r2SCAN+rVV10 gives Na2PdCl4 [P21/c] a calculated band gap of 1.23 eV.

r²SCAN predicts that ZrGa2 [Cmcm] has an energy of formation of -0.49 eV/atom.

r2SCAN+rVV10 predicts that AsCa2I [R-3m] has a net moment of 0.00 μB/atom.

Our DFT code (PBEsol) gives MgO: MgO with 4 H added and 1 Mg removed, in charge state +2, structure 306d22 an energy from the start of -1.27 eV.

r2SCAN+rVV10 gives the (100) surface of PCl5 [P4/n] a semilocal ionisation energy of 6.75 eV and a semilocal electron affinity of 4.43 eV.

r²SCAN gives Ti3Rh9Pt6H2 [C2] a density of 13.99 g/cm³, an energy above competing phases of 18 meV/atom, a cohesive energy of 5.57 eV/atom and a states at Fermi level of 0.72 per eV per atom.

r²SCAN gives BiPaPd2 [Fm-3m] (remark: the magnetic order is undecided) a net moment of 0.00 μB/atom.

r²SCAN predicts that Al6Ca [P42/mnm] has an energy of formation of -0.11 eV/atom.

an estimate of Eu²⁺'s light (r2SCAN+U ΔSCF and a learned potential's force constants, scaled to measurement) gives F6GeSr [R-3m] an estimated energy of Eu²⁺'s 5d-4f emission of 3.71 eV.

PET-MAD, by classical dynamics predicts that ClMoNa3O4 [P4/nmm] (element: Na, temperature: 600, vacancies: 2) has an activation energy of Na's diffusion with 2% of its sites empty, in dynamics under a universal potential of 0.49 eV.

PBE gives the cubic Laves phase LaRu2 (110) surface a work function of 3.24 eV.

PBE gives BaRu2SbSc4 [Cmcm] a volume of 24.4 Å³/atom.

r²SCAN gives NiSbTe [P213] an energy of formation of -0.20 eV/atom.

In the lab, In2Pt (Fm-3m) shows a density of 10.94 g/cm³ (damiaoite, given as specific gravity). r²SCAN predicts that In2Pt [Fm-3m] has a density of 10.74 g/cm³, an energy above competing phases of -50 meV/atom, a cohesive energy of 4.10 eV/atom and a states at Fermi level of 0.37 per eV per atom.

r²SCAN gives AuN2Th2 [I4/mmm] a volume of 20.9 Å³/atom.

derived from a search for surface states (r2SCAN) gives Rb2Pd(NO2)2Cl2 [Cmce] a share of the crystal's semilocal gap that the face keeps of 95 %.

PBEsol with the dimer method gives +1%-strained GaAs with one Al atom knocked off its site a barrier against return of 0.440 eV.

PBE gives Al9Sr5 [R-3m] a density of 3.19 g/cm³, an energy above competing phases of -1 meV/atom, a cohesive energy of 3.04 eV/atom and a states at Fermi level of 0.48 per eV per atom.

r²SCAN predicts that LuRbS2 [R-3m] has an energy of formation of -2.10 eV/atom.

r²SCAN predicts that B4K2N4S [P63/mmc] has an energy of formation of -1.30 eV/atom.

r2SCAN+rVV10 gives Bi2Ca4Se [Pbam] a density of 4.75 g/cm³, an energy above competing phases of 91 meV/atom and a cohesive energy of 3.71 eV/atom.

PBE gives Cs2Cu5Au12 [R-3m] a volume of 19.8 Å³/atom.

r2SCAN+rVV10 predicts that CuSe3ThTl [Cmcm] has a net moment of 0.00 μB/atom.

As measured, CuLaSe2 (P21/c) has a volume of 23.06 Å³/atom (diffraction). r²SCAN gives CuLaSe2 [P21/c] a volume of 23.3 Å³/atom.

HSE06 gives Au2Re3Se6 [C2/c] a calculated least direct gap of 1.19 eV.

r2SCAN+rVV10 predicts that Cl2CsLi [P4/nmm] has a hole self-trapping energy of 1.19 eV and a depth of the self-trapped hole's level of 3.21 eV.

VASP (PBEsol, Makov-Payne) gives threefold vacancy beside Sc in HfO2 at Δμ(O) = −4 eV (remark: Fermi level 2 eV below the conduction edge) a formation energy of 1.07 eV.

PBEsol predicts that Ca on 3-plane MgS on GaAs(110) has a log10 of the density of mid-gap states of 12.61 per eV and cm² and a work of separation of 1.34 J/m².

r²SCAN gives Si: silicon with 1 As added and 2 Si removed, structure c27df4 an energy from the start of -1.00 eV.

Experimentally, PrGaGe (I41md) has a saturation moment per atom of 0.9833 μB (LaPtSi-type tetragonal, single crystal, 1.7 K, isothermal magnetisation). r²SCAN predicts that PrGaGe [I41md] (remark: 4f moments left out) has a net moment of 0.00 μB/atom.

r²SCAN gives AgAsBa [P4/nmm] an energy of formation of -0.82 eV/atom.

Quantum ESPRESSO (PBE, charged gate) gives F|Si5|H at +3% strain with 16×10¹² electrons per cm² a Stark shift of the gap of 11 meV.